At the r2SCAN+rVV10 level, OsClBr3 (Cc) shows a length of lattice vector a of 7.224 Å, a unit-cell parameter b of 14.33 Å and a c-axis lattice parameter of 6.248 Å.
At the PBEsol level, YLuF₆ (Fm3̄m, no. 225) shows a length of lattice vector a of 8.585 Å.
At the PBEsol level, Fe-site Ni (Ni_Fe) in ScFeC₂ (P4/nmm, no. 129) (1 out of 8) shows a length of lattice vector a of 3.316 Å, a c-axis lattice parameter of 7.210 Å, a mean dopant-site bond length (CN = 4) of 2.044 Å and a volume change per atom of 0.030 %.
According to PBEsol, a film with its surfaces parallel to the (100) planes of chromium monoboride (with a thickness of about 9 Å) has a length of lattice vector a of 2.894 Å, a unit-cell parameter b of 7.773 Å, an average nearest-neighbor distance ⟨dNN⟩ of 1.931 Å and a thickness excluding van der Waals radii of 7.214 Å.
At the r²SCAN level, Al-site Zn (Zn_Al) (9-fold site) in La₃Cu₂Al₃ (P2₁/m, no. 11) (1 out of 12) shows a length of lattice vector a of 4.643 Å, a unit-cell parameter b of 15.23 Å, a c-axis lattice parameter of 5.686 Å, a mean dopant-site bond length (CN = 2) of 2.571 Å and a volume change per atom of -0.252 %.
At the r²SCAN level, Co-site Fe (Fe_Co) in TiCo₂P₂ (P3̄m1, no. 164) (with 8.33% iron) shows a length of lattice vector a of 3.595 Å, a c-axis lattice parameter of 5.729 Å, a mean dopant-site bond length (CN = 4) of 2.150 Å and a volume change per atom of 0.063 %.
According to r2SCAN+D3(BJ), Ga-site P (P_Ga) in hexagonal gallium monotelluride (P6₃/mmc, no. 194) (with 25% phosphorus) has a length of lattice vector a of 4.248 Å, a c-axis lattice parameter of 15.84 Å, a mean dopant-site bond length (CN = 4) of 2.493 Å and a volume change per atom of 1.560 %.
At the r²SCAN level, CaTiF6 (Fm-3m) shows a length of lattice vector a of 8.257 Å, a ρ of 2.382 g/cm3, an average nearest-neighbor distance ⟨dNN⟩ of 1.922 Å and an average distance from Ca to its 6 nearest neighbors of 2.254 Å.
At the PBEsol level, Ga₆AlP₃As₄ (Imm2, no. 44) shows a length of lattice vector a of 3.936 Å, a unit-cell parameter b of 3.936 Å and a c-axis lattice parameter of 38.95 Å.
According to r²SCAN, VW (Pm3̄m, no. 221) has a length of lattice vector a of 3.066 Å.
At the r²SCAN level, Mg-site Ca (Ca_Mg) (next to 1 Al, 4 Cu and 8 Mg) in Mg₂CuAl (P4mm, no. 99) (1 out of 16) shows a length of lattice vector a of 3.026 Å, a c-axis lattice parameter of 7.698 Å, a mean dopant-site bond length (CN = 13) of 3.100 Å and a volume change per atom of 2.438 %.
According to r²SCAN, Mo substituting for Zr (8-fold site) in Mn5Si3-type Zr5Si3 (P63/mcm) (1 in 20) has a length of lattice vector a of 7.960 Å, a c-axis lattice parameter of 5.534 Å, a mean dopant-site bond length (CN = 8) of 2.739 Å and a volume change per atom of -1.556 %.
At the HSE06 level, RbBS₃ (P2₁/c, no. 14) shows a length of lattice vector a of 7.221 Å, a unit-cell parameter b of 12.02 Å and a c-axis lattice parameter of 5.844 Å. In experiments on RbBS3 (P21/c), a = 7.082, b = 11.863, c = 5.794 Å (X-ray diffraction, on the paper's own axes).
At the r²SCAN level, V substituting for Cr in ScCrO4 (I41/amd) (1 in 6) shows a length of lattice vector a of 6.771 Å, a c-axis lattice parameter of 6.076 Å, a mean dopant-site bond length (CN = 4) of 1.701 Å and a volume change per atom of 0.208 %.
At the HSE06 level, Se-site As (As_Se) (site 2 of 3) in Na₂GeSe₃ (P2₁/c, no. 14) (1 out of 24) shows a length of lattice vector a of 7.189 Å, a unit-cell parameter b of 16.30 Å, a c-axis lattice parameter of 6.098 Å, a d_avg (doped site to nearest atom) of 2.363 Å and a volume change per atom of 0.264 %.
According to r²SCAN, Cd substituting for Sn (site 2 of 3) in Mg4Pd2Sn5 (P2/m) (1 in 15) (remark: doubtful: the k-mesh, or the interpolation on it, may be too coarse) has a length of lattice vector a of 7.637 Å, a unit-cell parameter b of 3.305 Å, a c-axis lattice parameter of 9.339 Å, a mean dopant-site bond length (CN = 12) of 3.215 Å and a volume change per atom of -0.819 %.
According to r²SCAN, NbWRuCo₅ (Pmm2, no. 25) has a length of lattice vector a of 3.619 Å, a unit-cell parameter b of 3.652 Å and a c-axis lattice parameter of 7.253 Å.
At the r²SCAN level, Co-site Mo (Mo_Co) in Co₂AlSi₂ (P3̄m1, no. 164) (with 16.7% molybdenum) shows a length of lattice vector a of 3.967 Å, a c-axis lattice parameter of 4.692 Å, a mean dopant-site bond length (CN = 11) of 2.575 Å and a volume change per atom of 6.250 %.
According to HSE06, Al-site B (B_Al) in ordered In₀.₃₇₅Ga₀.₃₇₅Al₀.₂₅N (C222, no. 21) (with 12.5% boron) has a length of lattice vector a of 9.204 Å, a unit-cell parameter b of 9.306 Å, a c-axis lattice parameter of 4.607 Å, a mean dopant-site bond length (CN = 4) of 1.664 Å and a volume change per atom of -1.505 %.
At the r²SCAN level, ordered W₀.₅Mo₁.₅C (P2, no. 3) shows a length of lattice vector a of 4.725 Å, a unit-cell parameter b of 6.057 Å and a c-axis lattice parameter of 5.207 Å.
According to PBEsol, CaAu2Zn5 (Immm) has a length of lattice vector a of 3.795 Å, a unit-cell parameter b of 7.422 Å and a c-axis lattice parameter of 10.07 Å.
According to PBEsol, PbSnS2 (Pmmn) has a length of lattice vector a of 4.099 Å, a unit-cell parameter b of 5.829 Å, a c-axis lattice parameter of 8.215 Å, a ρ of 6.600 g/cm3, an average nearest-neighbor distance ⟨dNN⟩ of 2.872 Å and a shortest interatomic distance of 2.852 Å. When PbSnS2 (teallite, Pnma) is measured, the density is 6.36 g/cm³ (measured on mineral).
At the r²SCAN level, Zn-site Ni (Ni_Zn) in CaZn (R3̄m, no. 166) (1 out of 14) shows a length of lattice vector a of 4.330 Å, a c-axis lattice parameter of 21.23 Å, a mean dopant-site bond length (CN = 3) of 2.432 Å and a volume change per atom of -0.721 %.
At the r²SCAN level, Ba4BiI5 (Immm) shows a length of lattice vector a of 5.239 Å, a unit-cell parameter b of 9.454 Å, a c-axis lattice parameter of 20.13 Å, a ρ of 4.639 g/cm3, an average nearest-neighbor distance ⟨dNN⟩ of 3.492 Å and a shortest interatomic distance of 3.460 Å.